Calculated properties

We ran PBEsol on scandium titanium aluminum oxide (ScTiAl2O6) in P-3m1 (with the lattice vectors of ScYAl2O6) and found that its net magnetic moment is 0.1 μB/atom.
We ran r²SCAN+rVV10 on HfMoCN in R3m and found that its calculated band gap is 0.0 eV.
When H4NF in P63mc is calculated with PBE, the lowest optical phonon at the zone centre (negative if imaginary) is 62.69 cm⁻¹, the mean electronic relative permittivity is 1.782, the long-wavelength refractive index (mean over directions) is 1.335 and the birefringence (extraordinary less ordinary index) is 0.001. Experiment gives H4NF (P63mc) a refractive index of 1.315 (solid, at 589 nm).
We ran PBEsol on CaAl2HfO6 in P4/mmm (on the lattice of SrAl2HfO6) and found that its mean electron effective mass is 0.57 m_e.
We ran SevenNet-l3i5 (machine-learned potential) on chromium molybdenum nitride (CrMoN2) in P4/mmm and found that its lowest optical phonon at the zone centre (negative if imaginary) is -317.7 cm⁻¹.
When hafnium titanium zirconium oxide (HfTiZr2O8) in I-42m is calculated with PET-OMat-S (machine-learned potential), the volume is 11 Å³/atom.
We ran r²SCAN+D3(BJ) on tungsten molybdenum rhenium sulfide (WMo2ReS8) in Pmm2 and found that its formation energy is -0.9 eV/atom.
We ran PBEsol on HfSiC2 in P6_3mc (with the lattice vectors of TiSiC2) (remark: without LO-TO splitting) and found that its highest zone-center phonon frequency is 939 cm-1.
When Cr2CN in P4/mmm is calculated with HSE06, the net magnetic moment is 0.0 μB/atom.
We ran MACE-MPA-0 (machine-learned potential) on Co5Pd3 intermetallic in P-6m2 and found that its lowest optical phonon at the zone centre (negative if imaginary) is 39.58 cm⁻¹.
We ran WC on cobalt indium aluminum boride (Co4InAlB4) in Cmmm and found that its density of states within about 0.2 eV of the Fermi level is 0.575 states/eV per atom.
We ran PBE on barium calcium titanium oxide (BaCaTi2O6) in P4mm (+1% [110] uniaxial strain) and found that its mean transverse strain is -1.086 %.
When a nanosheet of lead sulfate is calculated with PBEsol, the ionization energy is 7.2 eV.
When HfV4S5Se5 in P3m1 is calculated with optB86b-vdW, the net magnetic moment is 0.1 μB/atom.
When CuGaSSe in Cc (biaxially strained by +1.5% in the (001) plane, cell otherwise fixed) is calculated with HSE06+D3(BJ)-ATM, the calculated smallest direct gap is 1.397 eV. Experiment gives unstrained CuGaSSe (I-42d) an optical gap of 1.92 eV (absorption).
When zinc-blende cadmium telluride in F-43m is calculated with LAK, the calculated band gap is 1.1 eV. When it is measured, the band gap is 1.44 eV.
When barium cobalt tungsten oxide (Ba2CoWO6) in Fm-3m (biaxially strained by +1.5% in the (001) plane, cell otherwise fixed) is calculated with PBEsol, the net magnetic moment is 0.3 μB/atom. Measurements on unstrained Ba2CoWO6 (Fm-3m) find a saturation moment per atom of 0.21 μB (in a saturating field, 1.6 K, pulsed-field magnetization).
We ran r²SCAN on magnesium zinc oxide (Mg5Zn2O7) in C2/m (+4.5% strain along [010], no Poisson relaxation) (remark: without LO-TO splitting) and found that its highest zone-center phonon frequency is 583 cm-1.
We ran PET-OMat-S (machine-learned potential) on CoPd in P-6m2 (-2.4% uniaxial strain along [11-20]) and found that its energy relative to the unstrained cell is 5.417 meV/atom and its uniaxial stress, positive in tension is -5.460 GPa.
When Nb3TiO8 in C2/m is calculated with rSCAN (remark: doubtful: it includes the strain energy of another functional's geometry), the formation energy is -3.0 eV/atom.
We ran AM05 on a nanosheet of VSnS2Se2 (+0.75% in-plane uniaxial strain perpendicular to the shortest lattice vector) and found that its work function is 5.5 eV.
When SrPt3O6 in Cmmm is calculated with rev-vdW-DF2, the density of states within about 0.2 eV of the Fermi level is 0.155 states/eV per atom.
When AuTeI in P21/c (+3% biaxial strain in the (010) plane) is calculated with revPBE+D3(BJ) (remark: doubtful: it includes the strain energy of another functional's geometry), the energy relative to the unstrained cell is 8.748 meV/atom.
We ran HSEsol on Pb4SSe2Te in Pmm2 (under biaxial strain of -3% in the (001) plane) and found that its calculated smallest direct gap is 0.940 eV.